First-principles data

Crystal & Space group & Case & Method & Remark & Result & experiment \\
\hline
LaTaO4 & Cmc21 & +3% biaxial strain in the (100) plane, other dimensions held & HSE06 & - & calculated bandgap energy 5.0 eV & - \\
Ba2ZnCuP2 & P-6m2 & - & LDA & - & V/N 22 Å³/atom & - \\
Ti3Cu & Pm-3n, no. 223 & - & N12 & - & lowest zone-center optical phonon frequency (negative if imaginary) 137.0 cm^-1 & - \\
Mn2PtGe & P4/mmm & - & optB86b-vdW+SOC & - & electronic DOS in a window of about ±0.2 eV centered on the Fermi energy 0.836 states/eV per atom; maximum site-projected spin moment 3.039 Bohr magnetons; maximum on-site orbital magnetic moment (absolute value) 0.040 Bohr magnetons & - \\
MgAs2O4 & C2/m & - & r2SCAN & doubtful: two programs disagree under PBEsol & length of lattice vector a 10.67 Å; cell length c 7.150 Å & - \\
Ba2IrH5 & I4mm, no. 107 & - & RPA@r2SCAN & - & E_form -0.6 eV per atom & - \\
bcc gold & - & - & vdW-DF3-opt2 & - & V/N 18 Å³/atom & Au (Fm-3m): volume 16.96 Å³/atom (diffraction) \\
Ga2Al4N3As3 & Cm, no. 8 & uniaxial strain ε = -0.8% along [100] & HISS & - & V/N 16 Å³/atom & - \\
Sc2SbBi & P63/mmc, no. 194 & at 1 gigapascals & HSE06 & - & lowest zone-center optical phonon frequency (negative if imaginary) 59.18 cm^-1 & - \\
Ba5SrZrO8 & Immm, no. 71 & - & r2SCAN & - & average bond length from Ba to its 6 closest atoms 2.714 Å & - \\
Cs2Hg3Ti2S8 & P-1, no. 2 & - & HSE06 & - & ρ 4.516 g/cm³; mean distance to the closest neighbouring atom 2.477 Å; length of lattice vector a 6.647 Å; cell length b 8.007 Å; cell length c 9.299 Å; mean bond length between the Ti site and its 4 nearest neighbours 2.267 Å & - \\
ZrPdAg & P4/nmm, no. 129 & - & SCAN+rVV10 & - & electronic DOS in a window of about ±0.2 eV centered on the Fermi energy 0.619 states/eV per atom & - \\
V2Se2BrCl & Pm & - & optB88-vdW & doubtful: it includes the strain energy of another functional's geometry & ΔE_mix vs. P21/m VSeBr and P21/m VSeCl -6.755 meV atom⁻¹ & - \\
CdHgZn4Te6 & P3m1 & - & PET-OMat-S+D3(BJ) (machine-learned potential) & - & E_form -0.3 eV per atom & - \\
Sr2SnS3Se & Ama2 & - & r2SCAN & - & calculated Eg^dir 2.827 eV & - \\
ScZr2MgN & P4/mmm & - & PET-OMat-S (machine-learned potential) & - & lowest zone-center optical phonon frequency (negative if imaginary) 172.9 cm^-1 & - \\
fluorite-type PtAl2 & Fm-3m & -1.2% uniaxial strain along [111] & MS1 & - & V/N 17 Å³/atom & unstrained PtAl2 (Fm-3m): volume 17.20 Å³/atom (diffraction) \\
MgZnS2 & Pmmn, no. 59 & - & PET-OMAD-S (machine-learned potential) & - & V/N 17 Å³/atom & - \\
SrCdCu4O6 & Pmm2, no. 25 & ε_biax = +1.2% in the (001) plane & r2SCAN & - & electronic DOS in a window of about ±0.4 eV centered on the Fermi energy 0.296 states/eV per atom; E(ε) − E(0) 2.703 meV atom⁻¹; mean in-plane stress (negative in compression) 2.879 GPa & - \\
Ni5As & Cmmm, no. 65 & - & rev-vdW-DF2 & doubtful: it includes the strain energy of another functional's geometry & E_form -0.1 eV per atom & - \\
RbKCu2O2 & Amm2 & - & HSE06 & - & calculated bandgap energy 2.5 eV & - \\
Sr4CaO5 & I4/m, no. 87 & - & rigid-ion Morse (force field) & - & single-crystal elastic constant C44 30.85 GPa; VRH Poisson's ratio 0.268; speed of sound (longitudinal, polycrystalline) 5.446 km/s; S-wave velocity of the polycrystalline material 3.064 km/s; θD from elastic constants 400.2 K & - \\
Co2CuAl & Fmmm, no. 69 & - & PBEsol & doubtful: it relaxed to a cell whose proportions differ from the given one's by over 8% & V/N 11 Å³/atom & - \\
Sc2TiN3 & Immm, no. 71 & in the unit cell of Sc2ZrN3 & r2SCAN & - & mean distance to the closest neighbouring atom 2.233 Å; mean bond length between the Ti site and its 6 nearest neighbours 2.225 Å & - \\
ZrSnS4 & Cm & - & LDA & - & calculated bandgap energy 0.9 eV & - \\
SrTiF6 (strontium hexafluorotitanate) & Fm-3m, no. 225 & in the unit cell of SrGeF6 & M08-HX & - & calculated Eg^dir 11.38 eV & - \\
InPbTe & R-3m, no. 166 & - & r2SCAN+rVV10 & - & V/N 38 Å³/atom & - \\
Hf3RhCu2 & P4/mmm, no. 123 & - & PBEsol & - & ab-plane ρ × λ 8.242 10⁻¹⁶ Ω m²; ρ × λ parallel to the c axis 10.93 10⁻¹⁶ Ω m²; VRH Poisson's ratio 0.389 & - \\
Te4Sb3AsCl4 & Cm & -1% biaxial strain in the (001) plane & rVV10 & - & lowest zone-center optical phonon frequency (negative if imaginary) 37.88 cm^-1 & - \\
Pt2RhCu5 & I4/mmm, no. 139 & - & HSE06 & - & electronic DOS in a window of about ±0.2 eV centered on the Fermi energy 0.543 states/eV per atom & - \\
BaAg2AuZn & I4mm, no. 107 & - & PBEsol & - & E_form -0.3 eV per atom & - \\
MgRh2AgB & P4/mmm, no. 123 & - & r2SCAN & - & electronic DOS in a window of about ±0.2 eV centered on the Fermi energy 0.163 states/eV per atom; orientationally averaged unscreened plasma frequency 2.352 eV; ab-plane unscreened plasma frequency 2.326 eV; bare c-axis plasma frequency ωp,c 2.402 eV; directionally averaged resistivity–mean free path product 46.49 10⁻¹⁶ Ω m²; ab-plane ρ × λ 52.09 10⁻¹⁶ Ω m² & - \\